Formula & Symmetry & Case & Theory & Remark & Result & lab value \\
\hline
MgCd3S2Te2 & Fmm2 & - & GGA-PBEsol & - & mean atomic volume 28.7 Å^3/atom & - \\
LaTi2InC & P4/mmm & on the lattice of LaTi2AlC & r2SCAN meta-GGA & - & magnetization M 0.29 μB per atom & - \\
ZrIrPtNi & Pmmm & - & MACE-MPA-0 (machine-learned potential) & - & E_f -0.74 eV/atom & - \\
Sc₃Te₂Se & P3̄m1 & -4.5% [0001] uniaxial strain, lateral dimensions fixed & r2SCAN meta-GGA & - & lowest q = 0 optical phonon frequency ν_opt (minus sign if imaginary) 107.1 1/cm & - \\
MgO & Fm3̄m & under uniaxial strain of +0.5% in the [111] direction & r2SCAN meta-GGA & - & mean atomic volume 9.3 Å^3/atom & unstrained MgO (Fm-3m): volume 9.35 Å³/atom (300 K, diffraction) \\
V₂Pd & Fmmm & - & GGA-PBEsol & - & DOS near EF (about ±0.2 eV) 1.014 states/eV per atom; ⟨vF⟩ 3.087 10⁵ m/s; modulus of rigidity (Hill average) 61.55 GPa; modulus of elasticity (Hill average) 168.4 GPa; unscreened plasma energy averaged over polarisation directions 4.979 eV; directionally averaged resistivity–mean free path product 7.685 10⁻¹⁶ Ω m² & - \\
NaBiHf₂O₆ & R3 & under uniaxial strain of +1% in the [112̄0] direction & r2SCANh & - & theoretical energy band gap 4.39 eV & - \\
InGaZnO₄ & R3m & (0001)-plane biaxial strain: -2% & r2SCAN meta-GGA & - & out-of-plane strain normal to (0001) 1.862 % & - \\
Ti4GaC2Se & P-6m2 & - & r2SCAN meta-GGA & - & phonon contribution to the basal-plane electrical resistivity at 300 K 16.64 uOhm cm; 300 K lattice-scattering resistivity along c 37.00 uOhm cm; electron-phonon interaction constant lambda 0.184; electron mean free path λ (300 K) 12.01 nm & - \\
Eu₂Ag₆AlGa₃ & P6̄m2 & - & HSE06 hybrid DFT & - & DOS near EF (about ±0.4 eV) 0.378 states/eV per atom; spin polarization ratio near the Fermi energy 5.88 %; largest on-site spin moment 7.044 Bohr magnetons & - \\
Hg₇S₄Te₃ & R3m & - & GGA-PBEsol & - & C44 12.10 GPa; Voigt-Reuss-Hill Poisson ratio ν_VRH 0.363; aggregate compressional wave velocity VP 2.969 km/s; isotropic aggregate VS 1.376 km/s; ΘD (elastic) 150.1 K & - \\
CoPt₂Ni & P4/mmm & - & r2SCAN meta-GGA & - & E_f -0.15 eV/atom & - \\
NbWPt₂ & Pmmm & - & HSE06 hybrid DFT & doubtful: it includes the strain energy of another functional's geometry & E_f -0.49 eV/atom & - \\
LaPd4Pt & Cmmm & - & HSE12s+SOC & - & DOS near EF (about ±0.2 eV) 0.485 states/eV per atom & - \\
Ga₂AlBAs₄ & I4̄2m & - & PET-OMAD-S (machine-learned potential) & - & mean atomic volume 20.1 Å^3/atom & - \\
CsKH₂I₄ & I422 & at p = 1.5 GPa & DFT-LDA & - & theoretical Eg^dir 3.956 eV & - \\